## KO6ScSn2 (Amm2, No. 38), under 4 GPa
PET-OMat-S+D3(BJ) (machine-learned potential) results
volume per atom: 13.1 Å³ per atom

## willemite-II N4Si3
LDA results
volume per atom: 9.5 Å³ per atom
measured: N4Si3 (P63/m): volume = 10.39 Å³/atom (200 K, diffraction)

## HfN4Zr3 (P-3m1, No. 164), P-3m1 ordering, 25% unlike pairs
GGA-PBEsol results
volume per atom: 11.7 Å³ per atom

## AlCu (P4/mmm, No. 123), (001) plane strained biaxially by +1.5%
MACE-MPA-0 (machine-learned potential) results
volume per atom: 13.4 Å³ per atom
measured: unstrained AlCu (C2/m): volume = 14.03 Å³/atom (diffraction)

## Cd5S2Se2Te (I-4m2, No. 119)
r²SCAN results
volume per atom: 28.6 Å³ per atom

## H2KNaTe2 (Pm, No. 6)
WC results
volume per atom: 26.1 Å³ per atom

## GeO4Si (C2, No. 5), +1.5% [001] uniaxial strain
r²SCAN results
volume per atom: 16.7 Å³ per atom

## BiLi2NbO6 (R3, No. 146), R3 ordering, 50% unlike pairs
GGA-PBEsol results
volume per atom: 12.8 Å³ per atom

## Al2CeO6Pb (R32, No. 155)
SevenNet-0 (machine-learned potential) results
volume per atom: 11.1 Å³ per atom

## CdCuO4Zn2 (P3m1, No. 156)
PET-OMat-S (machine-learned potential) results
volume per atom: 13.3 Å³ per atom

## Ge11Sn (Cm, No. 8)
r²SCAN results
volume per atom: 23.8 Å³ per atom

## AlAsIn2Sb2 (P3m1, No. 156)
PET-OMat-S (machine-learned potential) results
volume per atom: 32.0 Å³ per atom

## As2CdGe (Aem2, No. 39)
GGA-PBEsol results
volume per atom: 25.1 Å³ per atom

## TaNbO5 (Pm)
LDA results
volume per atom: 13.3 Å³ per atom

## Ni3PdSi2 (P-3m1, No. 164)
GGA-PBE results
volume per atom: 11.9 Å³ per atom

## Co6Ge6Hf (P6/mmm, No. 191)
GGA-PBE results
volume per atom: 13.2 Å³ per atom